Computed values

- AlCoSc (Cmcm): DFT-r2SCAN largest local moment 1.46 μ_B, net magnetization 0.00 T, magnitude of the spin polarization at the Fermi level 0.00 %, energetic preference for ferromagnetism over the lowest-lying alternative ordering -30 meV per magnetic atom
- Cu2MgSiS4 (Pmn21): DD-r2SCANH with spin-orbit coupling calculated electronic band gap 3.47 eV; vs experimental value: band gap 3.2 eV (powder, UV/Vis/NIR diffuse reflectance)
- Al2GaN3 (Cmc21): DFT-HSE06 calculated Eg^dir 4.80 eV, calculated band-gap energy (incl. SOC) 4.79 eV, crystallographic density Dx 4.29 g/cm3, signed distance to the hull of all other phases (positive above) 2 meV/atom; vs experimental value: Al2GaN3 (alloy, P63mc): band gap 4.87 eV (film, optical transmittance and reflectance)
- CaSiH (R-3m): DFT-r2SCAN E_f -0.53 eV per atom
- Cd28Zn7O35C (R3), without spin polarization: DFT-r2SCAN crystallographic density Dx 6.33 g/cm3, cohesive energy (E_coh) 3.24 eV per atom, electronic DOS g(EF) 0.064 per eV per atom
- AlCuSc2 (P4/mmm), (0 0 1)-oriented surface: r2SCAN+rVV10 γ_surf 1.89 J/m^2
- CeCo4B (P6/mmm), (11-20) surface: DFT-r2SCAN γ_surf 2.07 J/m^2
- PtNi7Si8 (P-1), neutral missing Pt atom: DFT-r2SCAN change in net spin moment caused by a single vacancy 0.00 μ_B
- ScNi2Al (Fm-3m), (331) surface, no spin: DFT-r2SCAN γ_surf 1.82 J/m^2
- GdNaSe2 (R-3m): DFT-r2SCAN magnetization M 0.00 μB/atom
- RhNb2Zr2 (I4/mmm), (1 0 7)-oriented surface: DFT-r2SCAN γ_surf 2.03 J/m^2
- Ni6Pr12Ge (Im-3): DFT-r2SCAN (remark: 4f moments left out) magnetization M 0.00 μB/atom